DFT results

Zn3Al (No. 65); PBEsol; bulk modulus: 86 GPa
pyrite-type PtBi2 (No. 205); PBEsol; bulk modulus: 96 GPa
tetragonal LaVO4; PBEsol; bulk modulus: 116 GPa [observed: LaVO4 (I41/amd): bulk modulus = 93 GPa (nanostructure, high-pressure XRD)]
GeSi3 (No. 187); r2SCAN; bulk modulus: 91 GPa
Nb2PdNiZn2In2 (No. 115); MACE-MPA-0 (machine-learned potential) (remark: doubtful: it relaxed to a cell whose proportions differ from the given one's by over 8%); bulk modulus: 117 GPa
Ca3Mg2Cu2As4 (No. 164); PBEsol; bulk modulus: 62 GPa
Ca4AsPO (I4mm); PET-OMat-S+D3(BJ) (machine-learned potential); bulk modulus: 63 GPa
CaZrP2 (R-3m); PBEsol; bulk modulus: 87 GPa
Na2AgTlBr3Cl3 (No. 1); PBEsol; bulk modulus: 26 GPa
WCu3Al4 (No. 65); MACE-MPA-0 (machine-learned potential); bulk modulus: 153 GPa
Mg7In (No. 225); PET-MAD-S 1.6 (machine-learned potential); bulk modulus: 40 GPa
AlGa3TiO8 (No. 8); SevenNet-0 (machine-learned potential); bulk modulus: 150 GPa
Ca6Mg3Ag2Au (No. 65); r2SCAN; bulk modulus: 33 GPa
HfNbN (No. 31); PBEsol; bulk modulus: 228 GPa
Zr2Co2FeNi (No. 12); EAM (force field); bulk modulus: 170 GPa
SrGaN (No. 129); MACE-MPA-0 (machine-learned potential); bulk modulus: 53 GPa
MgLaCuP2 (No. 156); PBEsol; bulk modulus: 83 GPa
WMoSe2S2 (No. 1); HSE06+D3(BJ); bulk modulus: 73 GPa
BaSrGe4As4 (No. 10); vdW-DF3-opt1; bulk modulus: 51 GPa
ZrRuSe (No. 216); PET-OMat-S (machine-learned potential); bulk modulus: 146 GPa
Ti2Pt3 (No. 12); MACE-MPA-0 (machine-learned potential); bulk modulus: 206 GPa
HfV2Mo3 (No. 65); PET-MAD-S 1.6 (machine-learned potential); bulk modulus: 164 GPa
Ba3CuAg2O6 (No. 12); PBEsol; bulk modulus: 101 GPa
TiAuAl (No. 189); PBEsol; bulk modulus: 142 GPa